Simulation summary

Formula & Space group & Case & Method & Remark & Result & experiment \\
\hline
YScInN3 & P3m1 & (11-20) surface, 10.1 Å film & revPBE & doubtful: it includes the strain energy of another functional's geometry & E$_{surf}$ 1.84 J m-2 & - \\
D019 Ti3Ga & P63/mmc & (0001) surface, 6.9 Å film & DFT (PBEsol) & - & E$_{vac}$ − E$_{F}$ 4.16 eV & - \\
Ru-Ni compound RuNi & - & film, in (110) orientation,, roughly 9 Å in thickness, corresponding to a {100} face of the cubic parent & DFT (PBE) & - & unit-cell parameter a 3.669 Å; cell length b 3.680 Å; average nearest-neighbour interatomic distance 2.529 Å; vertical distance between the top and bottom atoms 7.199 Å & - \\
In$_{2}$Cd$_{3}$GeO$_{8}$ & Cm & - & MACE-MPA-0 (machine-learned potential) & - & atomic volume 14.2 A^3/atom & - \\
NbW2ReS8 (niobium tungsten rhenium sulfide) & #25 & - & r2SCAN+D3(BJ) & - & atomic volume 18.0 A^3/atom & - \\
In3GaSc2N6 & Cm & - & DFT (PBEsol) & - & atomic volume 14.3 A^3/atom & - \\
Mo4SeS7 & Cm & neutral Se-on-S antisite (site 2 of 7), 24-atom cell & DFT (LDA) & - & computed largest E$_{g}$ near the Fermi energy 0.655 eV; computed HOMO-LUMO gap 0.655 eV & - \\
indium aluminum gallium oxide In$_{2}$AlGaO$_{6}$ & Cm & neutral vacancy on the O sublattice (site 3 of 6), relative to the pure elements, supercell of 30 atoms & DFT (PBEsol) & - & E$_{f}$ 5.28 eV & - \\
AlGa$_{2}$PAs$_{2}$ & Pm & - & DFT (PBEsol) & - & unit-cell parameter a 6.851 Å; cell length b 3.958 Å; c-axis lattice parameter 9.683 Å; D$_{calc}$ 4.393 g/cc; average nearest-neighbour interatomic distance 2.400 Å; conventional unit cell angle β 90.02 ° & - \\
Co$_{2}$La$_{2}$O$_{3}$Se$_{2}$ & I4/mmm & - & PET-OMat-S (machine-learned potential) & not the ground state & atomic volume 17.5 A^3/atom & volume = 16.84 Å³/atom (300 K, diffraction) \\
Co$_{2}$W$_{2}$BP & Pmn2$_{1}$ & (010) face, 11.7-Å-thick slab & DFT (PBE) & doubtful: it includes the strain energy of another functional's geometry & E$_{surf}$ 2.67 J m-2 & - \\
Ge11Si & P1 & - & DFT (PBEsol) & - & unit-cell parameter a 4.013 Å; cell length b 8.025 Å; c-axis lattice parameter 8.924 Å & - \\
ordered Ta$_{0.5}$Nb$_{0.5}$C & P$\bar{6}$m2 & Ti-for-Nb substitution, 1-in-8 replacement & DFT (PBEsol) & - & ΔE$_{sub}$ -0.55 eV & - \\
magnesium mercury zinc oxide MgHgZn$_{2}$O$_{4}$ & P3m1 & (11$\bar{2}$0) face, 8.4-Å-thick slab & DFT (r2SCAN) & doubtful: it includes the strain energy of another functional's geometry & E$_{surf}$ 0.84 J m-2 & - \\
AlZr$_{2}$C MAX phase & - & - & DFT (r2SCAN) & - & DOS near E$_{F}$ (about ±0.4 eV) 0.352 states/eV per atom & - \\
β-Si$_{3}$N$_{4}$ & P6$_{3}$/m & (0001) face, 7.3-Å-thick slab & DFT (PBEsol) & - & E$_{surf}$ 2.88 J m-2 & Si3N4 (phase not stated): mean surface energy = 1.8 J/m² (powder, clean, not oxidised) \\
Si & C2/m & (001) face, H-terminated 4.7 Å slab & DFT (r2SCAN) & - & conduction band minimum below the vacuum level 3.34 eV & - \\
Ti-Nb-Ru compound TiNbRu$_{2}$ & Fm$\bar{3}$m & (110) face, 8.8-Å-thick slab & DFT (PBE) & doubtful & DOS near E$_{F}$ (about ±0.2 eV) 0.744 states/eV per atom & - \\
ordered Mg$_{0.5}$Zn$_{0.5}$Te & P$\bar{4}$m2 & - & GLLB-SC & - & computed band gap 2.53 eV & - \\
Hf$_{3}$S$_{5}$Se & - & 2D sheet & SCAN & - & valence band maximum below the vacuum level 6.57 eV & - \\
Ir-Pd compound IrPd$_{2}$ & Cmmm & - & PET-OMat-S (machine-learned potential) & without LO-TO splitting & top zone-centre optical mode 212 cm⁻¹ & - \\
Al$_{2}$GaP$_{2}$As & P3m1 & neutral P antisite on the As site, 24-site supercell & HSE06@PBE & - & computed largest E$_{g}$ near the Fermi energy 2.106 eV; computed HOMO-LUMO gap 2.106 eV & - \\
Mo$_{3}$CrC$_{2}$N$_{2}$ & P$\bar{6}$m2 & (11$\bar{2}$0) face, 5.6-Å-thick slab & DFT (LDA) & doubtful & E$_{vac}$ − E$_{F}$ 4.54 eV & - \\
LaYH6O6 & P-6 & neutral H vacancy (site 2 of 2), 28-atom cell & mBJ & doubtful & computed largest E$_{g}$ near the Fermi energy 3.896 eV & - \\